crystal; symmetry; case; theory; result; experiment
LaSmO2Te; P3m1; temperature: 300; r2SCAN meta-GGA; "lattice thermal conductivity along [001] at 300 K obtained by solving the BTE with r2SCAN force constants 8.01 W/m-K; relative increase in r²SCAN κ_lat at T = 300 K on removing phonon-isotope scattering 2.7 %"; -
ZnGa2GeN4; #121; temperature: 300; r2SCAN meta-GGA; "lattice thermal conductivity along [001] at 300 K obtained by solving the BTE with r2SCAN force constants 88.66 W/m-K; relative increase in r²SCAN κ_lat at T = 300 K on removing phonon-isotope scattering 10.9 %"; -
ordered InAs0.125P0.875; #216; temperature: 300; r2SCAN+rVV10; lattice thermal conductivity along [001] at 300 K obtained by solving the BTE with r2SCAN force constants 40.03 W/m-K; -
CuGaSnTe4; #82; temperature: 300; r2SCAN meta-GGA; lattice thermal conductivity along [001] at 300 K obtained by solving the BTE with r2SCAN force constants 4.06 W/m-K; -
cubic CdS; #216; temperature: 300, grain: 50; r2SCAN meta-GGA; "lattice thermal conductivity along [001] at 300 K obtained by solving the BTE with r2SCAN force constants 14.92 W/m-K; r2SCAN lattice thermal conductivity for 50 nm grains normalized to the bulk value at 300 K 32 %"; CdS (greenockite, P63mc): thermal conductivity = 16 W/(m K) (along c)
HfOS; #198; temperature: 300; r2SCAN+rVV10; lattice thermal conductivity along [001] at 300 K obtained by solving the BTE with r2SCAN force constants 9.63 W/m-K; -
Na4MgWO6; #5; temperature: 300; r2SCAN meta-GGA; lattice thermal conductivity along [001] at 300 K obtained by solving the BTE with r2SCAN force constants 3.54 W/m-K; -
Ge3N4; P-43m; temperature: 300; r2SCAN meta-GGA; lattice thermal conductivity along [001] at 300 K obtained by solving the BTE with r2SCAN force constants 103.34 W/m-K; -
Ag2BeGeTe4; #82; temperature: 300; r2SCAN+rVV10; lattice thermal conductivity along [001] at 300 K obtained by solving the BTE with r2SCAN force constants 1.34 W/m-K; -
Si3BAs5; #12; temperature: 300; r2SCAN meta-GGA; lattice thermal conductivity along [001] at 300 K obtained by solving the BTE with r2SCAN force constants 11.56 W/m-K; -
ordered Mg0.5Cd0.5Se2; #148; temperature: 300; r2SCAN+rVV10; lattice thermal conductivity along [001] at 300 K obtained by solving the BTE with r2SCAN force constants 1.64 W/m-K; -
ordered BeSe0.25S0.75; #215; temperature: 300; r2SCAN+rVV10; lattice thermal conductivity along [001] at 300 K obtained by solving the BTE with r2SCAN force constants 73.95 W/m-K; -
CsSbTe4; #14; temperature: 300; r2SCAN+rVV10; lattice thermal conductivity along [001] at 300 K obtained by solving the BTE with r2SCAN force constants 0.43 W/m-K; -
Be2B2O5; Imm2; temperature: 300; r2SCAN meta-GGA; lattice thermal conductivity along [001] at 300 K obtained by solving the BTE with r2SCAN force constants 51.92 W/m-K; -
zinc-blende BeSe; #216; temperature: 300; r2SCAN+rVV10; lattice thermal conductivity along [001] at 300 K obtained by solving the BTE with r2SCAN force constants 105.37 W/m-K; -
AlBO3; #182; temperature: 300; r2SCAN meta-GGA; lattice thermal conductivity along [001] at 300 K obtained by solving the BTE with r2SCAN force constants 31.04 W/m-K; -
Mg4CdSb10; I41; temperature: 300; r2SCAN+rVV10; lattice thermal conductivity along [001] at 300 K obtained by solving the BTE with r2SCAN force constants 2.57 W/m-K; -
As2Te2Se; #14; temperature: 300; r2SCAN+rVV10; lattice thermal conductivity along [001] at 300 K obtained by solving the BTE with r2SCAN force constants 1.09 W/m-K; -
Cs2SrSiS4; P21/c; temperature: 300; r2SCAN meta-GGA; lattice thermal conductivity along [001] at 300 K obtained by solving the BTE with r2SCAN force constants 0.56 W/m-K; -
LaHfSi4C2N5; #36; temperature: 300; r2SCAN meta-GGA; lattice thermal conductivity along [001] at 300 K obtained by solving the BTE with r2SCAN force constants 4.76 W/m-K; -
PtSe2; #227; temperature: 300; r2SCAN meta-GGA; "lattice thermal conductivity along [001] at 300 K obtained by solving the BTE with r2SCAN force constants 24.51 W/m-K; relative increase in r²SCAN κ_lat at T = 300 K on removing phonon-isotope scattering 4.1 %"; PtSe2 (P-3m1): thermal conductivity = 4.6 W/(m K) (give or take 0.7, along c, at room temperature, by frequency-domain thermoreflectance, on a bulk crystal)
ordered Mg0.125Cd0.875Te2; #2; temperature: 300; r2SCAN+rVV10; lattice thermal conductivity along [001] at 300 K obtained by solving the BTE with r2SCAN force constants 0.77 W/m-K; -
La3CI6; #2; temperature: 300; r2SCAN meta-GGA; lattice thermal conductivity along [001] at 300 K obtained by solving the BTE with r2SCAN force constants 0.33 W/m-K; -
KTa2Co2BiSb2; P3m1; temperature: 300; r2SCAN meta-GGA; lattice thermal conductivity along [001] at 300 K obtained by solving the BTE with r2SCAN force constants 1.35 W/m-K; -